According to r²SCAN, HfRhP (Pnma) has a mean atomic volume of 14.9 Å³ per atom.
According to r²SCAN, LuTaO4 (I41/amd) has a mean atomic volume of 14.2 Å³ per atom. Experimentally, LuTaO4 (P2/c) has a volume of 11.92 Å³/atom (diffraction).
According to LDA, monoclinic O8 Ta2 Ti1 Y1 (#3) has a computed band gap of 0.00 eV.
At the GW (G₀W₀@HSE06) level, trigonal Al2 Mg1 O6 Sn1 (#164) shows an onset energy of strong light absorption (abs. coeff. 10/μm) of 7.421 eV, a R at 589 nm of 6.616 %, an index of refraction n for 589 nm light of 1.693, an imaginary refractive index (589 nm) of 0.000, an index of refraction n for 193 nm light of 1.819 and an imaginary refractive index (193 nm) of 0.093.
According to r²SCAN, triclinic F6 Mn1 Ti1 (#2) (under biaxial strain of -2% in the (010) plane) (remark: doubtful) has a me* of 6.00 m_0.
At the HSEsol level, tetragonal Br2 Cl4 Cs1 Os1 Rb1 (#119) shows a magnetic moment per atom of 0.22 Bohr magnetons per atom.
At the BEEF-vdW level, orthorhombic Fe3 Mn1 Pd1 Pt5 (#25) (remark: not the ground state) shows a formation enthalpy of -0.22 eV atom⁻¹.
At the WC level, tetragonal Cd2 Ga1 Li1 Te4 (#121) shows a computed Eg^dir of 1.231 eV.
According to MACE-MPA-0 (machine-learned potential), trigonal Al1 As2 Sb1 (#156) (remark: doubtful: the cell is unstable against strain in DFT) has an elastic stiffness coefficient c44 of 7.66 GPa, a ν_VRH of 0.312, a vL (polycrystal) of 3.654 km/s, a transverse elastic wave velocity in the polycrystal of 1.910 km/s and a Debye temperature from elastic constants of 200.9 K.
According to MACE-MPA-0 (machine-learned potential), rhombohedral Ca1 Ge2 O6 Zn1 (#148) has an elastic stiffness coefficient c44 of 27.13 GPa, a ν_VRH of 0.291, a vL (polycrystal) of 6.214 km/s, a transverse elastic wave velocity in the polycrystal of 3.376 km/s and a Debye temperature from elastic constants of 479.2 K.
According to r²SCAN, rhombohedral Bi1 Cl6 In1 (#148) has a computed Eg^dir of 3.306 eV.
At the GFN1-xTB (tight binding) level, orthorhombic S3 Zr1 (#63) (+0.5% axial strain in the [001] direction) (remark: doubtful: it relaxed to a cell whose proportions differ from the given one's by over 8%) shows a computed band gap of 0.91 eV. Experiment gives unstrained S3 Zr1 (P21/m) an optical gap of 2.0 eV (rounded literature value).
At the TASK level, ZnSiO3 (Pnma) shows a harmonic average of the effective mass of holes over crystal directions of 1.930 m_0 and a median energy of optical excitations of 14.57 eV.
According to rVV10, monoclinic C5 Ru1 Se5 (#15) (at 4 GPa) has a mean atomic volume of 20.4 Å³ per atom.
At the GGA-PBEsol level, rutile HfO2 (P42/mnm) (remark: without LO-TO splitting) shows an ω_max(Γ) of 799 cm^-1. As measured, HfO2 (monoclinic, P21/c) has a highest zone-centre phonon of 774 cm⁻¹ (highest Raman-active mode, Raman spectroscopy).
At the r²SCAN level, C15 TaCo2 (Fd-3m) shows an electronic DOS in a window of about ±0.2 eV centered on the Fermi energy of 0.779 states/eV per atom, a spin polarization near the Fermi level of 24.35 % and a largest single-site spin moment (m_max) of 1.503 Bohr magnetons.